DFT results

* rutile MgF2 (space group P42/mnm), (001)-plane biaxial strain: +1%: GW (G0W0@PBE) computed minimum direct band gap 11.30 eV [experiment: unstrained MgF2 (P42/mnm): band gap 12.4 eV (reflectance)]
* cubic double perovskite Ba2CaOsO6, (111)-plane biaxial strain: +0.5%: PBEsol (remark: not the ground state) volume 14.5 Å^3/atom [experiment: unstrained Ba2CaOsO6 (Fm-3m): volume 14.60 Å³/atom (diffraction)]
* fcc Pd: r2SCAN bulk elastic modulus 186 GPa [experiment: bulk modulus 180.8 GPa (300 K)]
* MgVPCl (space group P4/mmm), (001)-plane biaxial strain: -1.5%: PBEsol highest spin moment of any atom 2.478 Bohr magnetons
* rock salt BaTe (space group Fm-3m), -1.2% axial strain in the [001] direction: PBEsol0 computed minimum direct band gap 3.318 eV
* SrNi2As2 (space group I4/mmm), (001)-plane biaxial strain: +2.4%: MACE-MPA-0 (machine-learned potential) strain energy per atom 6.902 meV/atom, half-trace of the in-plane stress tensor (compression negative) 2.571 GPa
* CaZn2Ga2 (space group P4/nmm), keeping the BaZn2Ga2 lattice: PBEsol average DOS within approximately ±0.2 eV of the Fermi level 0.391 states/eV per atom
* Ni2Pd (space group P-3m1): EAM (force field) volume 12.5 Å^3/atom
* ZrSnSe4, free-standing 2D crystal, ε_biax = -0.75% in plane: PBE strain energy per atom 1.112 meV/atom, average in-plane stress (tensile positive) -0.542 N/m
* WMo3S8 (space group P-6m2): LDA computed energy gap 0.80 eV
* YSc2GaN4 (space group C2/m): PBEsol lowest Γ-point phonon frequency excluding acoustic modes (imaginary reported as negative) -88.48 cm⁻¹
* Sr2GaTaO6 (space group C2/m): WC computed energy gap 4.04 eV
* MgBiVO5 (space group P21/c): PBEsol lattice constant a 5.314 Å, b-axis length 11.54 Å, c-axis length 7.865 Å, ρ_calc 5.447 g/cm³, mean nearest-neighbour (NN) spacing 1.853 Å, angle between the a and c axes of the conventional cell 113.0 ° [experiment: a = 5.305 Å (single crystal, single-crystal X-ray diffraction, on the paper's own axes), density 5.455 g/cm³ (powder, calculated from X-ray cell, X-ray diffraction)]
* RbBr3 (space group I4/mmm): PET-MAD-S 1.6 (machine-learned potential) ΔEf -0.87 eV/atom [experiment: RbBr3 (Pnma): formation enthalpy -100 kcal/mol (298 K)]
* IrMn (space group P4/mmm), -3% axial strain in the [110] direction: LDA average DOS within approximately ±0.2 eV of the Fermi level 1.181 states/eV per atom, average Fermi velocity 4.424 10⁵ m/s, spin polarization ratio near the Fermi energy -1.69 %, σ_uniaxial (tensile > 0) -12.56 GPa
* rutile TiO2 (space group P42/mnm): revTPSS volume 10.6 Å^3/atom [experiment: volume 10.41 Å³/atom (diffraction)]
* CoAuSi4 (space group R-3m), +1.6% biaxial strain in (10-10), no Poisson relaxation: PET-OMAD-S (machine-learned potential) strain energy per atom 6.768 meV/atom, half-trace of the in-plane stress tensor (compression negative) 4.442 GPa
* ZnSnO3 (space group C2/m): SevenNet-l3i5 (machine-learned potential) volume 14.3 Å^3/atom
* Ta2Nb2WC5 (space group R-3m), +1% biaxial strain in the (0001) plane: PET-MAD-S 1.6 (machine-learned potential) volume 11.1 Å^3/atom
* ZnTe (space group P3m1): PBE0@PBE computed minimum direct band gap 2.785 eV [experiment: ZnTe (F-43m): band gap 2.26 eV (298 K)]
* ordered InP0.5Sb0.5 (space group R-3m): SCAN (remark: doubtful: it includes the strain energy of another functional's geometry) ΔEf -0.03 eV/atom
* TiRuO4 (space group Pmn21), -1.5% axial strain in the [001] direction: PBEsol highest spin moment of any atom 0.036 Bohr magnetons, strain energy per atom 0.841 meV/atom, σ_uniaxial (tensile > 0) -1.496 GPa
* AsTe (space group Fm-3m): PBEsol lattice constant a 5.850 Å, ρ_calc 6.718 g/cm³, mean nearest-neighbour (NN) spacing 2.925 Å, minimum first-shell distance around Te 2.925 Å, first-shell Te bond distance (max.) 2.925 Å
* Co2NiCu (space group R3m): SCAN (remark: doubtful: it includes the strain energy of another functional's geometry) ΔEf 0.03 eV/atom
* ordered Sn0.5Ge0.25Si0.25 (space group P3m1), +3% axial strain in the [0001] direction: PET-OMAD-S (machine-learned potential) strain energy per atom 6.275 meV/atom, σ_uniaxial (tensile > 0) 2.378 GPa
* Cd5Zn3SSe7 (space group R3m): PET-OMat-S (machine-learned potential) volume 27.0 Å^3/atom
* cubic Laves phase CaPd2, P = 3 GPa: r2SCAN average DOS within approximately ±0.2 eV of the Fermi level 0.503 states/eV per atom
* ordered In0.25Ga0.75Se0.625S0.375 (space group P3m1), +0.8% axial strain in the [11-20] direction: PBE+D3(BJ) computed minimum direct band gap 0.704 eV
* ordered Sn0.25Ge0.75 (space group R3m), -0.5% axial strain in the [11-20] direction: r2SCAN volume 25.8 Å^3/atom
* PtNiGeSi (space group Pmc21), +2.25% shear strain between [001] and [100]: PBEsol average DOS within approximately ±0.2 eV of the Fermi level 0.256 states/eV per atom, strain energy per atom 2.063 meV/atom, stress in shear 2.107 GPa
* AgCuCl2 (space group P3m1), (0001)-plane biaxial strain: +3.6%: AM05 electron effective mass m* 0.27 m₀
* ZrHf2TiSe8 (space group C222): TPSS (remark: doubtful: it includes the strain energy of another functional's geometry) ΔEf -1.16 eV/atom